Computed values

compound  symmetry  system  experiment  theory  remark  result
PdTe₂Se₃  #6  -  -  SCAN  -  average DOS within approximately ±0.4 eV of the Fermi level 0.347 states/eV per atom
MgY₃N  #221  biaxial ε∥ = -3%, (001) plane  -  DFT-r2SCAN  -  wavenumber of the lowest-lying optical phonon at the Brillouin zone centre (negative if imaginary) 116.6 cm^-1
rhombohedral BaBiO₃  #148  -  -  SevenNet-l3i5 (machine-learned potential)  -  wavenumber of the lowest-lying optical phonon at the Brillouin zone centre (negative if imaginary) 34.52 cm^-1
KMg₄Sb₃  #166  biaxial ε∥ = +2%, (0001) plane  -  DFT-PBEsol  without LO-TO splitting  ω_max(Γ) 300 cm^-1
SrZnO₂  #166  (101̄0) plane strained biaxially by +2%, remaining dimensions unchanged  -  DFT-r2SCAN  -  mean NN distance 1.956 Å; minimum distance from Sr to its nearest neighbors 2.557 Å; maximum first-shell Sr–neighbour separation r_max 2.573 Å
Cu3N  P6322  -  Cu3N (Pm-3m): volume 13.87 Å³/atom (diffraction)  vdW-DF-C09  -  atomic volume 10.7 Å3/atom
MAX-phase Zr₂InN  -  uniaxial strain ε = -0.75% along [0001]  -  DFT-r2SCAN  -  calculated energy gap 0.00 eV
Y2InN  R-3m  -  -  SevenNet-l3i5 (machine-learned potential)  -  atomic volume 21.0 Å3/atom